When Li2SO4·H2O (space group P21, #4) is calculated with BLYP, the high-frequency dielectric constant ε∞ is 2.20.
When Nb3Se5Cl7 (space group P21/m, #11) is calculated with HSE06+D3, the lattice constant a is 7.413 Å, the lattice parameter b is 12.517 Å, the c-axis length is 7.953 Å and the angle between the a and c axes is 106.41 °.
In experiments on Bi2Te3 (R-3m), the longitudinal speed of sound is 2600 m/s (bulk reference value), the transverse speed of sound is 1.55 km/s (polycrystal, 300 K, resonant ultrasound) and the Debye temperature is 160 K. When rhombohedral Bi2Te3 (space group R-3m) is calculated with PBE, the longitudinal velocity of sound is 1.97 km s⁻¹, the transverse sound velocity vt is 1.21 km s⁻¹ and the T_Debye is 108 K.
We ran SCAN on CsCdInTe3 (space group C2/c) and found that its lattice constant a is 12.668 Å, its lattice parameter b is 12.675 Å, its c-axis length is 24.652 Å and its angle between the a and c axes is 97.45 °.
When Laves phase CsBi2 (space group Fd-3m, #227) is calculated with revTPSS, the enthalpy of formation is -0.39 eV per atom.
Measurements on Nb3Al (Pm-3n) find a = 5.187 Å (experimental column of Table I). We ran PBE0 on Cr3Si-type Nb3Al and found that its lattice constant a is 5.157 Å.
We ran r2SCAN+rVV10 on Na3Si17 (space group Fd-3m) and found that its cohesive energy is 4.27 eV per atom.
Experiment gives NaCrSi2O6 (C2/c) an ordered moment of 2.3 μB (for Cr). When kosmochlor (NaCrSi2O6) is calculated with HSEsol, the Cr spin moment is 2.41 μB.
When jamesonite Pb4FeSb6S14 is calculated with PBE+U (remark: it relaxed far from the starting structure; of the electrons alone, at long wavelengths), the n is 3.40 and the double refraction is 0.512.
When ZnF2 (P42/mnm) is measured, the band gap is 7.0 eV. We ran rev-vdW-DF2 on rutile-type ZnF2 and found that its calculated smallest direct gap is 3.50 eV.
Experimentally, KI (Fm-3m) has a shear modulus of 5.96 GPa (NaCl structure, polycrystal, 298 K, Voigt-Reuss-Hill average of single-crystal constants, from single-crystal elastic constants), a Young's modulus of 14 GPa, a Poisson's ratio of 0.282 (298 K, adiabatic, Hill average of single-crystal elastic constants, ultrasonic), a C11 of 26.7 GPa (single crystal, 293 K, ultrasonic) and a C12 of 4.3 GPa (rocksalt). When NaCl-type KI is calculated with HSE06, the rigidity modulus μ of the isotropic aggregate is 5.96 GPa, the tensile modulus (isotropic) is 15.2 GPa, the ν (polycrystalline) is 0.270, the C11 is 25.4 GPa, the C12 is 3.8 GPa and the C13 is 3.8 GPa.
Measurements on ZrSe3 (P21/m) find an optical gap of 1.2 eV (ZrSe3 type, optical absorption). When ZrSe3 (space group P21/m, #11) (on the r2SCAN+rVV10 structure) is calculated with an optimally tuned hybrid with spin-orbit coupling, the calculated band-gap energy is 1.10 eV.
Experimentally, MgF2 (P42/mnm) has a volume of 10.88 Å³/atom (diffraction). We ran r2SCAN+D3 on sellaite (MgF2) and found that its volume is 10.7 Å^3/atom.
As measured, GeP (C2/m) has a formation enthalpy of -21 kJ/mol (298.15 K). When monoclinic GeP is calculated with r2SCAN0, the enthalpy of formation is -0.03 eV per atom.
Measurements on CdGeP2 (I-42d) find a = 5.74 Å. We ran RPBE on CdGeP2 chalcopyrite and found that its lattice constant a is 5.867 Å and its c-axis length is 11.064 Å.
Measurements on InCl (P213) find a volume of 29.56 Å³/atom (diffraction). When alpha-InCl (space group P213, #198) is calculated with rVV10, the volume is 29.6 Å^3/atom.
In the lab, BaIrO3 (9R, C2/m) shows a saturation moment per atom of 0.006 μB (single crystal, weak ferromagnetism, approximate, below Tc). When BaIrO3 (space group Pm-3m, #221) is calculated with RPBE (remark: in its own antiferromagnetic order), the net magnetization is 0.00 Bohr magnetons per atom.
When GdRh2Si2 (space group I4/mmm) is calculated with PBE0, the T_Debye is 475 K.
Experiment gives EuMnO3 (Pnma) a = 5.866, b = 7.448, c = 5.34 Å (diffraction, on the paper's own axes). When EuMnO3 (space group Pnma, #62) is calculated with vdW-DF2, the lattice constant a is 5.577 Å, the lattice parameter b is 7.839 Å and the c-axis length is 5.531 Å.
Experiment gives NaYbS2 (R-3m) a saturation moment per atom of 0.4 μB (in a saturating field, in the basal plane, high-field magnetization). We ran r2SCAN+rVV10 on NaYbS2 (space group R-3m) (remark: in its own antiferromagnetic order) and found that its net magnetization is 0.00 Bohr magnetons per atom.
When kagome CsTi3Bi5 is calculated with PBE+D3, the lattice constant a is 5.755 Å and the c-axis length is 9.195 Å.
In the lab, Rb2TeBr6 (Fm-3m) shows an optical gap of 2.0 eV (300 K, diffuse reflectance). We ran G0W0@r2SCAN, plus r2SCAN's shift by spin-orbit coupling on vacancy-ordered double perovskite Rb2TeBr6 (on the r2SCAN+rVV10 structure) and found that its calculated band-gap energy is 3.20 eV.
When Lu5Si3 (space group P63/mcm) is calculated with revPBE+D3, the enthalpy of formation is -0.77 eV per atom.
As measured, CdTeO3 (Pnma) has a = 7.458, b = 14.522, c = 11.046 Å (293 K, diffraction, on the paper's own axes). We ran r2SCAN0 on beta-CdTeO3 (space group Pnma, #62) and found that its lattice constant a is 7.477 Å, its lattice parameter b is 14.491 Å and its c-axis length is 11.019 Å.
In experiments on BiOCl (P4/nmm), the formation enthalpy is -87.3 kcal/mol, or -1.26 eV/atom (298 K). When tetragonal BiOCl (space group P4/nmm) is calculated with PBE+D3, the enthalpy of formation is -1.39 eV per atom.
When LiCoO2 (R-3m) is measured, the bulk modulus is 149 GPa (powder, high-pressure X-ray diffraction). When layered LiCoO2 (space group R-3m) is calculated with rVV10, Reuss's bound, as under hydrostatic pressure, the incompressibility is 143 GPa.
As measured, Mg(OH)2 (P-3m1) has a C33 of 46.3 GPa (brucite, trigonal, single crystal, 300 K, Brillouin scattering) and a C44 of 21.7 GPa (brucite, trigonal, single crystal, 300 K, Brillouin scattering). When brucite (Mg(OH)2) is calculated with r2SCAN, the C33 is 67.4 GPa, the C44 is 28.0 GPa and the C66 is 62.8 GPa.
Measurements on K2Te (Fm-3m) find a volume of 46.50 Å³/atom (diffraction). We ran r2SCANh on antifluorite K2Te and found that its volume is 45.6 Å^3/atom.
We ran B3LYP on Tl2SeO4 (space group Pnma) (remark: it relaxed far from the starting structure) and found that its calculated smallest direct gap is 5.19 eV.
In the lab, Cd (P63/mmc) shows a cohesive energy of 26.5 kcal/mol, or 1.15 eV per atom (hcp, latent heat of sublimation). We ran r2SCAN on hcp Cd (space group P63/mmc) and found that its cohesive energy is 1.07 eV per atom.
Measurements on SnGeS3 (P21/c) find b = 10.22, c = 6.873 Å (on the paper's own axes). When SnGeS3 (space group P21/c, #14) is calculated with r2SCAN, the lattice constant a is 7.536 Å, the lattice parameter b is 10.723 Å, the c-axis length is 6.853 Å and the angle between the a and c axes is 105.94 °.
We ran BEEF-vdW on B2 ScAl and found that its volume is 19.1 Å^3/atom.